Calculated properties

| compound | symmetry | system | theory | remark | result | measured |
|---|---|---|---|---|---|---|
| LiFeF6 (lithium iron fluoride) | #149 | - | r2SCAN meta-GGA | doubtful: two programs disagree under PBEsol | largest local spin magnetic moment μ_spin 2.380 Bohr magnetons | - |
| LaMnBiO6 (lanthanum manganese bismuth oxide) | #149 | - | PBEsol+U | not the ground state | largest local spin magnetic moment μ_spin 3.112 Bohr magnetons | - |
| Pt7Ni | Fm-3m | - | HSE06 hybrid DFT | - | largest local spin magnetic moment μ_spin 1.294 Bohr magnetons; Hill-averaged Poisson ratio 0.364; longitudinal wave speed c_L in a polycrystal 4.415 km/s; shear sound speed (polycrystalline) 2.040 km/s; Debye temperature from elastic wave velocities 278.7 K | - |
| GaCoF6 (gallium cobalt fluoride) | #148 | - | r2SCAN meta-GGA | - | largest local spin magnetic moment μ_spin 3.218 Bohr magnetons | - |
| Sr2LaFeO6 (strontium lanthanum iron oxide) | #225 | - | r2SCAN meta-GGA | not the ground state | largest local spin magnetic moment μ_spin 2.569 Bohr magnetons | - |
| Cl5CrNa2O | #8 | - | r2SCAN meta-GGA | - | largest local spin magnetic moment μ_spin 0.977 Bohr magnetons | - |
| NbReSeTe3 | #156 | - | MS2 | doubtful: a missing or small moment may come from starting with too little spin, or none | largest local spin magnetic moment μ_spin 0.000 Bohr magnetons | - |
| manganese hexafluorotitanate | #225 | - | GGA-PBEsol | - | largest local spin magnetic moment μ_spin 4.304 Bohr magnetons | - |
| NiSiO3 | R-3 | -0.75% uniaxial strain along [0001] | SCAN | - | largest local spin magnetic moment μ_spin 1.685 Bohr magnetons | - |
| HfVF6 (hafnium vanadium fluoride) | #225 | in the HfNbF6 lattice | r2SCAN meta-GGA | - | largest local spin magnetic moment μ_spin 2.486 Bohr magnetons | - |
| WVTe4 | P-6m2 | - | TASK | - | largest local spin magnetic moment μ_spin 1.524 Bohr magnetons | - |
| nickel oxide | #166 | ε_[1-100] = -2%, uniaxial | mBEEF | - | largest local spin magnetic moment μ_spin 1.568 Bohr magnetons; E_strained − E_unstrained 3.533 meV/atom; σ (uniaxial, tension positive) -4.681 GPa | unstrained NiO (R-3m): ordered moment = 1.94 μB (for Ni, 2 K, neutron powder diffraction) |
| Br2I2MnPb | #12 | - | DD-PBE0 | - | largest local spin magnetic moment μ_spin 4.627 Bohr magnetons | - |
| Ba3NiO4 (barium nickel oxide) | #167 | ε_[11-20] = +1.2%, uniaxial | r2SCAN meta-GGA | - | largest local spin magnetic moment μ_spin 1.374 Bohr magnetons; E_strained − E_unstrained 0.841 meV/atom; σ (uniaxial, tension positive) 1.196 GPa | - |
| Cs2NiO2 (cesium nickel oxide) | #139 | - | DFT-LDA | - | largest local spin magnetic moment μ_spin 1.080 Bohr magnetons | - |
| fluorite-type chromium dioxide | - | - | r2SCAN meta-GGA | - | largest local spin magnetic moment μ_spin 2.045 Bohr magnetons | - |
| intermetallic Ti3RhCo2 | #123 | - | MGGAC | doubtful | largest local spin magnetic moment μ_spin 1.452 Bohr magnetons | - |
| Na4IrO4 | C2/m | - | r2SCAN meta-GGA | - | largest local spin magnetic moment μ_spin 1.371 Bohr magnetons | - |
| F2Mn2OSr2Te2 | #139 | in the Sr2Mn2OSe2F2 lattice | r²SCAN+rVV10 | - | largest local spin magnetic moment μ_spin 4.026 Bohr magnetons | - |
| AgFe2IO6 | #146 | - | HISS | - | largest local spin magnetic moment μ_spin 4.135 Bohr magnetons | - |
| VCl3 | R-3c | - | SCAN | - | largest local spin magnetic moment μ_spin 1.918 Bohr magnetons | - |
| CsNa2CeCl6 (cesium sodium cerium chloride) | #146 | - | GGA-PBEsol | - | largest local spin magnetic moment μ_spin 0.975 Bohr magnetons | - |
| Mg3VO4 (magnesium vanadium oxide) | #13 | -3.6% biaxial (100) strain at constant perpendicular cell length | r2SCAN meta-GGA | - | largest local spin magnetic moment μ_spin 2.194 Bohr magnetons; mean biaxial stress (tension positive) -17.73 GPa | - |
| Na2NiO2 (sodium nickel oxide) | #164 | - | PBEsol+SOC | - | largest local spin magnetic moment μ_spin 0.983 Bohr magnetons; highest atom-resolved orbital moment m_L in absolute value 0.083 Bohr magnetons | - |